r2SCAN run on TiYN (Cmm2) finished: net magnetization = 0.02 μB per atom
r2SCAN+rVV10 run on AlInSe2 (I4/mcm) finished: net magnetization = 0.00 μB per atom
r2SCAN+U+rVV10 run on InCoTeO5 (P3) (remark: the magnetic order is undecided) finished: net magnetization = 0.00 μB per atom
r2SCAN+rVV10 run on NH4Mo2F13 (P1) finished: net magnetization = 0.00 μB per atom
r2SCAN run on Sc3GdO6 (R-3m) finished: net magnetization = 0.00 μB per atom
r2SCAN run on Zr9C (C2/m) finished: net magnetization = 0.00 μB per atom
r2SCAN run on SnYSrSb3 (Pm) finished: net magnetization = 0.00 μB per atom
r2SCAN run on CuMgMo2N3 (P-3m1) finished: net magnetization = 0.00 μB per atom
r2SCAN+rVV10 run on CuTl2LiSiTe4 (C222) finished: net magnetization = 0.00 μB per atom
r2SCAN run on SnFe3Si (P4/nmm) (remark: the magnetic order is undecided) finished: net magnetization = 0.00 μB per atom
LAK run on Sr2Mg3ZnP4 (P3m1) finished: net magnetization = 0.00 μB per atom
r2SCAN run on IrAuO4 (C2/c) finished: net magnetization = 0.00 μB per atom
r2SCAN+U run on Fe2LiRbO4 (I4/mmm) finished: net magnetization = 0.00 μB per atom
r2SCAN run on ZnCu2CaO4 (P42/mmc) finished: net magnetization = 0.00 μB per atom
r2SCAN+U run on LaCoInO5 (R3) (remark: the magnetic order is undecided) finished: net magnetization = 0.06 μB per atom
r2SCAN run on SrGaS3 (Pbca) finished: net magnetization = 0.00 μB per atom
r2SCAN run on AgPt3O (P4/nmm) finished: net magnetization = 0.00 μB per atom
r2SCAN run on GaCoMnV (F-43m) finished: net magnetization = 0.00 μB per atom; vs experiment: GaCoMnV (alloy, Fm-3m): saturation moment per atom 0.0925 μB (5 K, magnetization)
r2SCAN+rVV10 run on CoSO3·5H2O (P1) (remark: the magnetic order is undecided) finished: net magnetization = 0.15 μB per atom
r2SCAN run on Au3KGeS4 (Pbca) finished: net magnetization = 0.00 μB per atom
r2SCAN+rVV10 run on Sn2MgSb2 (I41/amd) finished: net magnetization = 0.00 μB per atom
r2SCAN+rVV10 run on AlMn3MoAs4 (C2/m) (remark: the magnetic order is undecided) finished: net magnetization = 1.25 μB per atom
r2SCAN+rVV10 run on TeO3 (R-3) finished: net magnetization = 0.00 μB per atom
r2SCAN+rVV10 run on Sn2Cr2S5 (Pc) finished: net magnetization = 0.00 μB per atom
r2SCAN run on Y3AcAu4Sn4 (P-43m) finished: net magnetization = 0.00 μB per atom
r2SCAN run on Mo5Si2 (P42/mmc) finished: net magnetization = 0.00 μB per atom
r2SCAN+rVV10 run on LaSi3As5 (R3m) finished: net magnetization = 0.00 μB per atom
r2SCAN run on ZrTiN2 (P4/mmm) finished: net magnetization = 0.00 μB per atom
HSE06 run on NaInSnO4 (P4122) finished: net magnetization = 0.00 μB per atom
HSE06+D3 run on MoMgF8 (P2/c) finished: net magnetization = 0.00 μB per atom
r2SCAN run on CuAgCaCl4 (Pnma) finished: net magnetization = 0.00 μB per atom
r2SCAN run on Ta5B3 (P2/m) finished: net magnetization = 0.00 μB per atom